Computed values

[r2SCAN] RbGd₂CuTe₄ (space group Cmcm, no. 63): gain of a spin spiral over the lowest collinear order = 0.0 meV per magnetic atom, angle from collinear of the spiral's nearest spins that turn = 0.00 °, twist of the spin spiral = 0 ° per nm
[r2SCAN] chalcopyrite AGSe (space group I4̄2d, no. 122): bulk modulus = 57 GPa [experimental value: bulk modulus = 59.8 GPa (chalcopyrite)]
[HSE06] RbNa2P (space group Pmmn): calculated least direct gap = 0.88 eV
[r2SCAN] Zr₃Te₄ (space group Cmmm, no. 65): bulk modulus = 66 GPa
[r2SCAN] InSn₃Te₄ (space group P4/mmm, no. 123): energy of formation = -0.3 eV per atom
[r2SCAN+rVV10] YPt₂In (space group Fm3̄m, no. 225): energy of formation = -1.0 eV per atom
[G0W0 from HSE06] Zn2Al2S5 (space group P21): least direct gap by G0W0 from HSE06 = 5.06 eV, excess of the least direct gap over the band gap by G0W0 from HSE06 = 0.00 eV
[r2SCAN] lithium calcium germanate (space group I4̄2m, no. 121): energy of formation = -2.5 eV per atom
[r2SCAN] ThMoSi₂ (space group Cmcm, no. 63): largest atomic moment = 0.43 μB, magnetisation = 0.00 T, size of the spin polarisation at Fermi level = 0.00 %, lead of parallel spins over the best other order = -10 meV per magnetic atom
[r2SCAN] Y₄Mg₃Tl (space group R3̄m, no. 166): density = 4.81 g/cm³, energy above competing phases = 11 meV/atom, cohesive energy = 3.19 eV/atom, states at Fermi level = 0.90 per eV per atom
[r2SCAN] Zr2RuAl3 (space group P63/mmc), (21-30) surface: surface energy = 1.9 J/m²
[r2SCAN] Mn2Fe3Al (space group Cmmm), (010) surface: surface energy = 2.3 J/m²
[r2SCAN] ThUC₂ (space group R3̄m, no. 166): bulk modulus = 144 GPa
[HSE06] Ca₄MnO₅ (space group I4/m, no. 87): energy of formation = -2.8 eV per atom
[r2SCAN+rVV10] ordered Mg₀.₂₅Hg₀.₂₅Cd₀.₅S (space group I4̄2m, no. 121), (110) face: surface energy = 0.6 J/m²
[the relaxation of a second structure type (r2SCAN+rVV10)] chalcopyrite CdSnSb₂: calculated change of the functional's gap to the α-NaFeO2-type form = 0.00 eV, change of volume to the α-NaFeO2-type form = -20.5 %
[HSE06] YBO3 (space group Pnma): net moment = 0.0 μB per atom
[HSE06] lithium diphosphate (space group P1̄, no. 2): calculated least direct gap = 7.72 eV
[r2SCAN] PtIn (space group C2/m, no. 12): bulk modulus = 146 GPa
[r2SCAN] La₂Co₂O₃S₂ (space group I4/mmm, no. 139), (001) face: surface energy = 0.9 J/m²
[r2SCAN] Sr2Ru3O10 (space group P-1): largest atomic moment = 1.45 μB, magnetisation = 0.00 T
[r2SCAN] LiZn2GaSe4 (space group I-42m): net moment = 0.0 μB per atom
[r2SCAN] LiAl₅S₈ (space group F4̄3m, no. 216): shear modulus = 43 GPa, Young's modulus = 110 GPa
[PBEsol] BaCr2As2 (space group I4/mmm), (105) surface: work function = 2.9 eV
[r2SCAN] TiVB₂ (space group Amm2, no. 38): bulk modulus = 247 GPa
[r2SCAN+rVV10] ordered MgTe₀.₅Se₀.₅ (space group R3m, no. 160): volume = 30 Å³ per atom
[PBEsol] MnCoCuGe₂ (space group Pmma, no. 51): bulk modulus = 158 GPa
[r2SCAN] ordered MgSe₀.₇₅S₀.₂₅ (space group R3m, no. 160): volume = 25 Å³ per atom
[r2SCAN+U] La2ZnNiO6 (space group R-3): net moment = 0.0 μB per atom
[the RPA on the volume (on r2SCAN's orbitals)] MgSc2S4 (space group Fd-3m): volume by the RPA = 21.36 Å³ per atom [experimental value: volume = 21.43 Å³/atom (diffraction)]
[r2SCAN+U] Ba3Ti4O9 (space group C2): largest atomic moment = 0.65 μB, magnetisation = 0.00 T, lead of parallel spins over the best other order = -2 meV per magnetic atom
[HSE06] K2TeS4 (space group P1): calculated least direct gap = 2.33 eV